Simulation summary

Formula, Symmetry, Case, Functional, Bulk modulus B [GPa], experiment
KTa36W4Te10, I4/m, NM calculation, r²SCAN, 42, -
GdRuO3, Cmcm, -, r²SCAN, 219, -
VSi2B2O8, P-3, -, r²SCAN+U, 163, -
NiTa2NbN4, Pnnm, -, r²SCAN, 308, -
NaPtBi, P6_3/mmc, -, LDA, 86, -
Ni3AuS4, R-3m, -, r²SCAN, 101, -
B6Se, R-3m, -, r²SCAN, 178, "B6Se (orthorhombic, Pmna): bulk modulus = 143.9 GPa (300 K, synchrotron powder XRD in diamond anvil cell)"
rutile TaO2, P42/mnm, -, r²SCAN, 274, -
CuNi2O4, C2/c, -, r²SCAN+U, 154, -
Mn4Ni3As4, P-43m, -, r²SCAN, 114, -
LaNb8O14, Pbam, -, r²SCAN, 202, -
Zr3Nb2Sn2Si, Ima2, -, r²SCAN, 137, -
ThN, Pm-3m, -, r²SCAN, 178, ThN (Fm-3m): bulk modulus = 175 GPa (298 K)
Ni2W3Cl14, P-1, -, r²SCAN+U+rVV10, 14, -
SrLaFe2HO5, P4/mmm, -, r²SCAN+U, 153, -
Mg3VO4, P2/c, -, r²SCAN+U, 171, -
NbWO4, I41md, -, r²SCAN, 281, -
Na2SnRuO6, P2_1/c, -, r²SCAN, 138, -
Cu2FeAlRh2O7, R3m, -, r²SCAN+U+rVV10, 197, -
AgScS2, P3m1, -, r²SCAN, 74, -
Li3FeN2, Ibam, -, LDA, 114, -
MoMnFe, P4_122, -, r²SCAN, 153, -
AlNbN2, P6_3/mmc, -, r²SCAN, 307, -
Zn3(PO4)2, P-1, -, r²SCAN, 96, -
Fe2Ti8O19, C2/m, -, r²SCAN+U, 224, -
Mn2GeAs, P-6m2, -, r²SCAN, 69, -
RbBC8, P-6, -, r²SCAN+rVV10, 91, -
Fe2AlMoO6, R3, -, r²SCAN+U, 221, -
Mn7Se8, C2/m, -, GGA-PBEsol, 48, -
Ir2OsO6, Pbcn, -, r²SCAN, 259, -
Ti4Mo, I4/m, -, r²SCAN, 121, -
TiCrMnC, P4/nmm, -, r²SCAN, 117, -